Computed values

| Crystal | Space group | Case | Functional | Remark | Result | observed |
|---|---|---|---|---|---|---|
| tetragonal Mg2CdO3 | I4/mmm | - | DD-r2SCANH with spin-orbit coupling | - | theoretical E_gap 4.06 eV | - |
| orthorhombic ZrNi2Zn3 | Imm2 | - | r²SCAN | - | cell volume per atom 13.8 Å^3/atom | - |
| orthorhombic TiGeO4 | Cmmm | - | an optimally tuned hybrid with spin-orbit coupling | - | theoretical E_gap 3.40 eV | - |
| orthorhombic Tb3GaO6 | Cmc2_1 | - | r2SCANh | without LO-TO splitting | maximum zone-center phonon frequency (no LO-TO splitting) 685 cm-1 | - |
| tetragonal Li2CaSiO4 | I-42m | - | HSE06 | - | theoretical minimum vertical gap between the valence and conduction bands 7.80 eV | - |
| B4C | Cm | - | r²SCAN | - | ΔEf -0.13 eV/atom | B4C (R-3m): formation enthalpy -71.55 kJ/mol (298 K) |
| hexagonal ThNiAl | P-62m | - | r²SCAN | - | shear modulus G 50 GPa; Young's modulus of elasticity 130 GPa | - |
| SnGeSe2 | Pmc21 | - | r2SCAN+rVV10 | - | theoretical E_gap 0.94 eV | - |
| monoclinic Ca2V3O8 | C2/m | temperature: 300 | Boltzmann equation in the hybrid HSE06 | - | average phonon linewidth as a percentage of frequency at 300 K from a BTE calculation at the HSE06 level 4.16 %; relative coherence contribution to the lattice thermal conductivity at 300 K (BTE, HSE06) 12.45 % | - |
| orthorhombic Mg2AlAsN4 | Pmn2_1 | temperature: 300 | Boltzmann equation in the hybrid HSE06 | - | orientationally averaged κph at T = 300 K from the BTE with HSE06 force constants 67.48 W/(m·K); smallest eigenvalue of κ_lat (HSE06, phonon BTE, T = 300 K) 50.56 W/(m·K); max/min LTC anisotropy at 300 K (DFT-HSE06 + BTE) 1.54; average phonon linewidth as a percentage of frequency at 300 K from a BTE calculation at the HSE06 level 0.41 %; relative coherence contribution to the lattice thermal conductivity at 300 K (BTE, HSE06) 0.34 % | - |
| monoclinic Ca3Al2O6 | P2_1 | - | r2SCANh | - | theoretical minimum vertical gap between the valence and conduction bands 5.72 eV; crystallographic density Dx 3.00 g/cm3; E_compound − E_competing phases 85 meV atom⁻¹ | Ca3Al2O6 (cubic, Pa-3): density 3 g/cm³ (theoretical) |
| tetragonal Zr2CoGa8 | P4/mmm | - | r²SCAN | - | theoretical E_gap 0.00 eV | - |
| Bi2SiO5 | Cmc21 | - | r2SCAN+rVV10 | - | minimum optical phonon frequency at q = 0 58 cm-1; highest Γ-point phonon frequency including LO–TO splitting 1085 cm-1 | - |
| hexagonal Sc2ZnN | P6_3/mmc | - | GGA-PBEsol | - | bulk modulus B 103 GPa | - |
| Sc2Rh6B | Fm-3m | - | phonons alone in r2SCAN, at 300 K | - | electronic mean free path ℓ at T = 300 K from r²SCAN, with any spin–orbit coupling correction included 8.8 nm; ρph(300 K) 11.80 micro-ohm cm | - |
| hexagonal Ru3Os | P6_3/mmc | - | G₀W₀@r2SCAN | - | inelastic lifetime τ of 2 eV electrons in the G0W0 approximation 5.7 fs; G0W0 electron inelastic mean free path at 2 eV 2.11 nm; G0W0 electron inelastic mean free path at 5 eV 1.9 nm; inelastic lifetime τ of 2 eV holes in the G0W0 approximation 9.4 fs; G0W0 hole inelastic mean free path at 2 eV 3.8 nm | - |
| orthorhombic Sr2Ag5Al5 | Pmmm | - | isotropic Eliashberg theory in r2SCAN | - | isotropic Eliashberg Tc 0.3 K | - |
| orthorhombic Ho2HgPb3 | Amm2 | (113) facet | r²SCAN | - | surface energy per unit area 0.68 J m⁻² | - |
| rhombohedral Zr3N | R-3c | - | r²SCAN | - | magnetic moment per atom 0.00 Bohr magnetons per atom | - |
| rhombohedral ScIn2S4 | R-3m | - | phonons alone in r2SCAN, at 300 K | - | electronic mean free path ℓ at T = 300 K from r²SCAN, with any spin–orbit coupling correction included 1.2 nm; phonon contribution to the electrical resistivity at 300 K at the r2SCAN level, with any spin-orbit coupling (SOC) correction included 300.47 micro-ohm cm | - |
| tetragonal ScC | I4/mmm | - | Meep, on r2SCAN | - | dense-line contrast of the mask 95.4 %; mask ΔBF between two pitches 7.9 nm | - |
| trigonal Sc2Zr3N4 | P-3m1 | - | GGA-PBEsol | the magnetic order is undecided | magnetic moment per atom 0.04 Bohr magnetons per atom | - |
| tetragonal PrZnSbO | P4/nmm | - | r2SCAN+rVV10 | - | shear modulus G 29 GPa; Young's modulus of elasticity 77 GPa | - |
| eta-Mo3Fe3N | - | - | r2SCAN, with independent particles | - | film extinction coefficient at 193 nm 2.31; index of refraction of the film at 193 nm 1.29; absorber thickness for OD = 3 at λ = 193 nm 48 nm | - |
| hexagonal SrSi2 | P6/mmm | - | r²SCAN | - | degree of current spin polarization (negative when minority-spin dominated) 0.00 %; minimum plasma frequency over all directions 3.30 eV; largest principal plasma frequency 6.89 eV; ρλ 10.8 10⁻¹⁶ Ω m²; resistivity–mean free path product along the most favorable axis 8.1 10⁻¹⁶ Ω m²; ρλ figure of merit along the least favorable axis 31.1 10⁻¹⁶ Ω m² | - |
| trigonal CaTi2N3 | P-3m1 | - | r²SCAN | - | bulk modulus B 222 GPa | - |
| monoclinic GaAl2N3 | Cm | - | DD-RSH-CAM with spin-orbit coupling | - | theoretical E_gap 5.41 eV | GaAl2N3 (alloy, P63mc): band gap 4.87 eV (film, optical transmittance and reflectance) |
| monoclinic Fe2(SeO4)3 | P2_1/c | - | r2SCAN+U | - | thermal-conductivity-weighted median phonon mean free path Λ50 at 300 K (Boltzmann transport, r2SCAN with Hubbard U) 12.6 nm; four-phonon contribution to the total scattering rate of heat-carrying phonons at 300 K (BTE, r2SCAN+U) 28.0 % | - |
| monoclinic Y2AgAl3 | Cm | - | r²SCAN | - | degree of current spin polarization (negative when minority-spin dominated) 23 %; minimum plasma frequency over all directions 2.98 eV; largest principal plasma frequency 3.67 eV; ρλ 21.2 10⁻¹⁶ Ω m²; resistivity–mean free path product along the most favorable axis 17.3 10⁻¹⁶ Ω m²; ρλ figure of merit along the least favorable axis 25.7 10⁻¹⁶ Ω m² | - |
| Y3GeN2 | C2/m | - | r2SCAN+D4 | - | cell volume per atom 17.6 Å^3/atom | - |
| trigonal Fe2Al4O9 | P-3c1 | - | r²SCAN | - | shear modulus G 128 GPa; Young's modulus of elasticity 327 GPa | - |
| CClF3 | Cmc21 | - | HSE06+D3 | - | cell volume per atom 17.6 Å^3/atom | - |